{"compound": "rhombohedral Ga4BAs5", "space_group": "R3m", "system": "+1% axial strain in the [11-20] direction", "method": "GGA-PBEsol", "lowest optical-branch frequency at the BZ center (negative for an imaginary mode) [cm⁻¹]": 45.26}
{"compound": "trigonal BaTa2Se6", "space_group": "P-31m", "method": "SevenNet-l3i5 (machine-learned potential)", "lowest optical-branch frequency at the BZ center (negative for an imaginary mode) [cm⁻¹]": 29.55}
{"compound": "orthorhombic CrNb2CN2", "space_group": "Immm", "method": "GGA-PBEsol", "bulk modulus B0 [GPa]": 291}
{"compound": "pyrochlore Lu2V2O7", "system": "under 12 GPa", "method": "HSE", "V/N [Å3/atom]": 10.5}
{"compound": "rhombohedral Sc4Ga3N7", "space_group": "R3m", "method": "PET-OMat-S (machine-learned potential)", "V/N [Å3/atom]": 10.8}
{"compound": "orthorhombic In3Al2NP4", "space_group": "Imm2", "method": "rMS-RPBEl", "remark": "doubtful: it includes the strain energy of another functional's geometry", "heat of formation [eV atom⁻¹]": -0.33}
{"compound": "copper", "method": "r²SCAN", "resistivity ρ at 300 K [μΩ·cm]": 1.7, "measured": "resistivity 1.69 μΩ cm (fcc)"}
{"compound": "rhombohedral InVO2", "space_group": "R-3m", "system": "strained +3% in shear between [0001] and [1-100]", "method": "optB88-vdW+U", "net magnetization [μB per atom]": 0.50}
{"compound": "tetragonal Y2PdAg", "space_group": "P4/mmm", "method": "PET-OMAD-S (machine-learned potential)", "lowest optical-branch frequency at the BZ center (negative for an imaginary mode) [cm⁻¹]": 87.42}
{"compound": "Ti3RuCN3", "space_group": "P4mm", "method": "r²SCAN", "density of states within about 0.2 eV of the Fermi energy [states/eV per atom]": 0.355}
{"compound": "monoclinic TaAg2In", "space_group": "P2/m", "method": "PET-OMat-S (machine-learned potential)", "heat of formation [eV atom⁻¹]": 0.27}
{"compound": "cubic beryllium telluride", "space_group": "F-43m", "method": "PBEsol+D3(BJ)", "average high-frequency dielectric constant": 7.619, "long-wavelength index of refraction (isotropic average)": 2.760, "optical birefringence (extraordinary minus ordinary)": 0.000, "measured": "electronic permittivity 6.9, refractive index 2.65 (at 589 nm)"}
{"compound": "orthorhombic Ni3PtAl4", "space_group": "Pmmm", "method": "GGA-PBEsol", "heat of formation [eV atom⁻¹]": -0.73}
{"compound": "In2Ga4N3Sb3", "space_group": "P3m1", "method": "LDA", "density of states within about 0.4 eV of the Fermi energy [states/eV per atom]": 0.193}
{"compound": "BaFe2PAs", "space_group": "I4mm", "method": "r2SCAN+rVV10", "density of states within about 0.2 eV of the Fermi energy [states/eV per atom]": 0.552}
{"compound": "cubic Au3Cu", "space_group": "Pm-3m", "system": "-1.5% axial strain in the [111] direction", "method": "GGA-PBEsol", "V/N [Å3/atom]": 15.7, "measured": "unstrained Au3Cu (Pm-3m): volume 15.76 Å³/atom (diffraction)"}
{"compound": "triclinic NbS2IBr", "space_group": "P-1", "method": "PBEsol+DMFT", "maximum long-time d-shell magnetic moment in the paramagnetic phase [μB]": 0.000, "maximum instantaneous local moment of a d shell [μB]": 1.614}
{"compound": "tetragonal HfAg5", "space_group": "P4/mmm", "system": "+2% biaxial strain parallel to (001)", "method": "r²SCAN", "remark": "without LO-TO splitting", "highest optical phonon frequency at Γ [cm⁻¹]": 163}
{"compound": "Ta2Ru3Al", "space_group": "P4/mmm", "method": "GGA-PBEsol", "in-plane ρ0 × λ (⊥ c) [10⁻¹⁶ Ω m²]": 8.704, "out-of-plane (c-axis) ρλ product [10⁻¹⁶ Ω m²]": 60.91, "isotropic Poisson ratio (VRH)": 0.343, "speed of sound (longitudinal, polycrystalline) [km/s]": 5.362, "aggregate shear-wave velocity VS [km/s]": 2.624, "θD from elastic constants [K]": 357.9}
{"compound": "orthorhombic Nb2Co3Ni3", "space_group": "C222", "method": "MS0", "net magnetization [μB per atom]": 0.38}
{"compound": "geikielite (magnesium metatitanate)", "space_group": "R-3", "system": "-2.4% axial strain in the [1-100] direction", "method": "GGA-PBEsol", "remark": "without LO-TO splitting", "highest optical phonon frequency at Γ [cm⁻¹]": 712, "measured": "unstrained MgTiO3 (R-3): highest zone-centre phonon 714 cm⁻¹ (powder, 293 K, Raman spectroscopy)"}
{"compound": "monoclinic Ba2V3O9", "space_group": "P21", "system": "-0.5% biaxial strain parallel to (001)", "method": "r²SCAN", "lattice parameter a [angstrom]": 8.273, "cell parameter along the b axis [angstrom]": 5.867, "cell parameter along the c axis [angstrom]": 9.366, "calculated density [g cm⁻³]": 4.579, "avg. NN distance rNN [angstrom]": 1.834, "minimum first-shell distance around Ba [angstrom]": 2.619, "measured": "Ba2V3O9 (P21): a = 8.117, b = 5.97, c = 9.29 Å (single crystal, single-crystal diffraction, on the paper's own axes)"}
{"compound": "orthorhombic TaNbAsN", "space_group": "Pmm2", "method": "r²SCAN", "lowest optical-branch frequency at the BZ center (negative for an imaginary mode) [cm⁻¹]": 60.80}
{"compound": "tetragonal HfSc5Ru4Ga2", "space_group": "I4/mmm", "method": "GGA-PBEsol", "bulk modulus B0 [GPa]": 134}